triclinic C10H34N4Rb2O22P4 [P-1] was studied in r2SCAN+D3(BJ), where its E_form equals -1.00 eV per atom.

In experiments on Au3Cd (P4/mmm), the volume is 17.46 Å³/atom (diffraction). tetragonal Au3Cd [I4/mmm] was studied in PET-MAD-S 1.6 (machine-learned potential), where its mean atomic volume equals 18.2 Å³/atom.